Compound & Symmetry & Functional & Result & observed \\
\hline
La3YMg & C2/m & DFT-r2SCAN & density of states at the Fermi level 0.86 per eV per atom & - \\
TmTe2 & P4/nmm & r2SCAN+rVV10 & shear modulus 28.1 GPa; E-modulus 74.2 GPa; Poisson ratio (ν) 0.32; density 8.39 g/cc; bulk modulus (K) 67.8 GPa; A^U 0.84 & - \\
KTlHgSe2 & Pccm & r2SCAN+rVV10 shifted to the HSE06 gap & calculated blueshift of the absorption onset from the bandgap 0.44 eV; energy at which direct absorption first reaches 10 per micrometre 3.78 eV; α_direct at λ = 589 nm 0.00 per μm; maximum theoretical PV efficiency for a 0.5-micrometer-thick absorber (direct absorption only) 11.1 % & - \\
C14H18N2O3S & P-1 & r2SCAN + spin-orbit coupling & SOC-induced valence-band spin splitting 0.00 meV; coefficient α of the SOC-induced valence-band spin splitting 0.00 eV Å; conduction-electron spin splitting 0.00 meV; spin-splitting parameter α of the conduction band 0.00 eV Å & - \\
TiCuZnIn & Pmmm & DFT-r2SCAN & closest Cu–In contact distance 2.79 Å; closest Ti–Zn contact distance 2.79 Å & - \\
Cr(PO4)F & C2/c & DFT-HSE06 & calculated band-gap energy 1.3 eV & - \\
Sc6P2S & P21/c & DFT-r2SCAN & mean Sc Bader volume 16.2 Å3; mean P Bader volume 29.4 Å3; mean S Bader volume 23.4 Å3 & - \\
cubic inverse perovskite Ca3GeO & - & DFT-HSE06 & calculated minimum vertical gap between the valence and conduction bands 0.48 eV; calculated Eg (with SOC) 0.43 eV; calculated smallest direct gap including spin–orbit coupling (SOC) 0.43 eV & Ca3GeO (Imma): optical gap 0.8 eV (from a Tauc plot for a direct gap, at room temperature, by diffuse reflectance, on a pressed powder), band gap 0.8 eV (powder, diffuse reflectance) \\
MgPdAl & Pnma & DFT-r2SCAN & unsigned quadrupole coupling constant (QCC) of Pd 74.2 MHz; Pd NQR frequency ν_NQR (highest line) 22.3 MHz; Vzz(Al) -1.44 ×10²¹ V/m²; aluminum electric field gradient (EFG) asymmetry parameter 0.95; unsigned quadrupole coupling constant (QCC) of Al 5.09 MHz; Al NQR frequency ν_NQR (highest line) 1.36 MHz & - \\
NbV3C2As2 & P3m1 & DFT-r2SCAN & ħω_p (intraband, unscreened) 4.06 eV; minimum principal-axis bare plasma energy ħω_p,min 3.86 eV; lowest-energy plasmon 21.31 eV; −ε1/ε2 at 633 nm 0.08; solar absorptance αs (opaque) 43 %; luminous transmittance T_lum for a 10 nm thin film 25 % & - \\
ZnMnSe2 & P3m1 & DFT-r2SCAN & avg. spin mag. moment per Mn (own + induced) 4.87 μ_B & - \\
TlErP2Se6 & P21 & r2SCAN+rVV10 & VB1–VB2 splitting 0.11 eV & - \\